DFT results

TaN [P63/mmc], on the lattice of HfN by DFT-PBEsol (remark: doubtful) -> ⟨vF⟩ 5.279 10⁵ m/s
TlGaBi2 [P4/mmm, no. 123], under uniaxial strain of -1.6% in the [100] direction by DFT-PBE (remark: doubtful) -> ⟨vF⟩ 6.088 10⁵ m/s, energy difference ΔE with respect to the unstrained lattice 0.515 meV/atom
rock-salt silver(I) fluoride [Fm-3m, no. 225] by AM05 -> ⟨vF⟩ 2.031 10⁵ m/s
InSn [P63/mmc, no. 194] by DFT-PBE (remark: doubtful) -> ⟨vF⟩ 9.887 10⁵ m/s, structural energy difference relative to the Cmme form 77.29 meV/atom
LiCuIn2 [F-43m, no. 216] by revPBE (remark: doubtful) -> ⟨vF⟩ 10.91 10⁵ m/s
Ag [Fm-3m] by WC -> ⟨vF⟩ 14.17 10⁵ m/s, directionally averaged bare plasma frequency 9.218 eV, direction-averaged resistivity scaling figure of merit (ρ0λ) 8.327 10⁻¹⁶ Ω m²; vs lab value: plasma energy 8.9 eV (Drude fit to optical data)
protactinium nitride (PaN) [P63/mmc, no. 194] by DFT-r2SCAN (remark: doubtful) -> ⟨vF⟩ 2.948 10⁵ m/s
PdAu3 [Pm-3m, no. 221], same cell size and shape as NiAu3 by DFT-PBEsol (remark: doubtful) -> ⟨vF⟩ 9.717 10⁵ m/s
cubic rhenium trioxide, +1.5% (110) biaxial strain, out-of-plane dimension fixed by TPSS -> ⟨vF⟩ 8.214 10⁵ m/s, energy difference ΔE with respect to the unstrained lattice 9.907 meV/atom, mean in-plane normal stress in the tension-positive convention 8.034 GPa
SbAlPAs [Pmm2] by PW91 (remark: doubtful) -> ⟨vF⟩ 7.424 10⁵ m/s
thorium disilicide (ThSi2) [I4/mmm, no. 139] by DFT-r2SCAN -> ⟨vF⟩ 6.313 10⁵ m/s, structural energy difference relative to the I41/amd form 380.8 meV/atom
In2CO [P4/mmm] by PBE+D4 -> ⟨vF⟩ 7.859 10⁵ m/s
InPtAgGa [F-43m, no. 216] by DFT-r2SCAN -> ⟨vF⟩ 7.829 10⁵ m/s
LaInN2 [P4/mmm, no. 123], under 12 GPa by WC (remark: doubtful) -> ⟨vF⟩ 3.267 10⁵ m/s
Pb2Al [I4/mmm, no. 139] by WC (remark: doubtful) -> ⟨vF⟩ 8.983 10⁵ m/s
CdMnSSe [R3m] by DFT (LDA) (remark: not the ground state) -> ⟨vF⟩ 2.712 10⁵ m/s, highest spin moment of any atom 4.164 Bohr magnetons